{"formula": "monoclinic ordered Cs0.5K0.5AsO2", "sg": "C2, No. 5", "xc": "r²SCAN+D3(BJ)", "remark": "doubtful: it includes the strain energy of another functional's geometry", "formation energy [eV per atom]": -1.58}
{"formula": "rhombohedral Bi", "case": "(11-20) in-plane biaxial strain of -0.8%", "xc": "DFT (PBEsol)", "remark": "without LO-TO splitting", "highest zone-center phonon [cm⁻¹]": 97, "observed": "unstrained Bi (rhombohedral, R-3m): highest zone-centre phonon 100 cm⁻¹ (inelastic neutron scattering)"}
{"formula": "orthorhombic Sc6NiPd2Zn3 intermetallic", "sg": "Cmmm, No. 65", "xc": "HSE06 hybrid DFT", "volume [Å³ per atom]": 18.1}
{"formula": "Sc5C3N", "sg": "P63mc", "xc": "HSE06 hybrid DFT", "calculated smallest direct gap [eV]": 0.621}
{"formula": "rhombohedral ordered Ga0.5Al0.5O", "sg": "R-3m, No. 166", "case": "+2.4% strain along [1-100], no Poisson relaxation", "xc": "PET-MAD-S 1.6 (machine-learned potential)", "energy relative to the unstrained cell [meV/atom]": 6.617, "uniaxial stress, positive in tension [GPa]": 8.236}
{"formula": "Zn2HgSeTe2", "sg": "Cm", "xc": "DFT (PBEsol)", "volume [Å³ per atom]": 27.9}
{"formula": "trigonal Hf3S4Te2", "sg": "P-3m1, No. 164", "xc": "LDA (VWN)", "density of states within about 0.2 eV of the Fermi level [states/eV per atom]": 0.268}
{"formula": "tetragonal Na2GeMoN4", "sg": "I-4, No. 82", "case": "ε_[001] = +0.8%, uniaxial", "xc": "r2SCAN meta-GGA", "mean transverse strain [%]": -0.284}
{"formula": "tetragonal lutetium chromium oxide Lu2CrO6", "sg": "I-42m, No. 121", "xc": "B1WC", "calculated smallest direct gap [eV]": 3.987}
{"formula": "Hg3SnSeTe3", "sg": "P4/mmm", "xc": "DFT-LDA", "density of states within about 0.2 eV of the Fermi level [states/eV per atom]": 0.456, "shear modulus (Hill average) [GPa]": 24.87, "Young's modulus (Hill average) [GPa]": 65.68, "elastic constant C11 [GPa]": 89.99, "elastic constant C12 [GPa]": 54.06, "elastic constant C13 [GPa]": 35.33}
{"formula": "MgZr3N", "sg": "Pm-3m", "xc": "DFT-LDA", "density of states within about 0.2 eV of the Fermi level [states/eV per atom]": 0.465, "shear modulus (Hill average) [GPa]": 77.81, "Young's modulus (Hill average) [GPa]": 197.8, "elastic constant C11 [GPa]": 258.0, "elastic constant C12 [GPa]": 86.54, "elastic constant C44 [GPa]": 72.95}
{"formula": "monoclinic C2HgN2Te2", "sg": "P21/c, No. 14", "xc": "HSE06+D3", "remark": "without LO-TO splitting", "highest zone-center phonon [cm⁻¹]": 2274}
{"formula": "tetragonal strontium copper silicide SrCuSi3", "sg": "I4mm, No. 107", "xc": "HSE06 hybrid DFT", "volume [Å³ per atom]": 18.1}
{"formula": "tetragonal titanium nickel silicide TiNiSi4", "sg": "P4/mmm, No. 123", "case": "(100) in-plane biaxial strain of +0.8%", "xc": "r2SCAN meta-GGA", "electron-phonon coupling constant λ": 0.240, "electrons' mean free path at 300 K [nm]": 10.81}
{"formula": "tetragonal RbBaBi intermetallic", "sg": "P4/nmm, No. 129", "xc": "DFT (PBEsol)", "remark": "doubtful", "static dielectric constant": 10.2}
{"formula": "tetragonal K2CdGeS4", "sg": "I-4, No. 82", "xc": "r2SCAN meta-GGA", "electron effective mass [electron masses]": 0.38}
{"formula": "rhombohedral cesium yttrium indium bromide CsYIn2Br6", "sg": "R3, No. 146", "xc": "mTASK", "calculated band gap [eV]": 4.34}
{"formula": "hexagonal NbAu2 intermetallic", "sg": "P6/mmm, No. 191", "case": "at a pressure of 4 GPa", "xc": "optB86b-vdW", "volume [Å³ per atom]": 16.8, "observed": "NbAu2 (P6/mmm) at ambient pressure: volume 16.69 Å³/atom (diffraction)"}
{"formula": "triclinic SeS", "sg": "P1, No. 1", "case": "(010) in-plane biaxial strain of +1.5%", "xc": "HSE06+D3", "calculated smallest direct gap [eV]": 2.843, "energy relative to the unstrained cell [meV/atom]": 2.013, "mean in-plane stress, positive in tension [GPa]": 0.796}
{"formula": "trigonal Hg3Zn3S2Te4", "sg": "P3m1, No. 156", "xc": "r2SCAN meta-GGA", "remark": "without LO-TO splitting", "highest zone-center phonon [cm⁻¹]": 309}
{"formula": "trigonal yttrium scandium nitride YScN2", "sg": "P3m1, No. 156", "xc": "r2SCAN meta-GGA", "lattice constant a [Å]": 3.326, "lattice constant c [Å]": 16.29, "density [g/cm³]": 5.168, "mean distance to the nearest neighbour [Å]": 2.337}
{"formula": "3R-TaSe2", "case": "+4.5% shear, axes [1-100] and [11-20]", "xc": "LDA (VWN)", "density of states within about 0.2 eV of the Fermi level [states/eV per atom]": 0.804, "mean Fermi velocity [10⁵ m/s]": 2.662}
{"formula": "SrGaSb", "sg": "P3m1", "xc": "PET-OMAD-S (machine-learned potential)", "bulk modulus [GPa]": 38}
{"formula": "rhombohedral Ba2La4SO7", "sg": "R3m, No. 160", "xc": "r2SCAN meta-GGA", "calculated smallest direct gap [eV]": 3.912}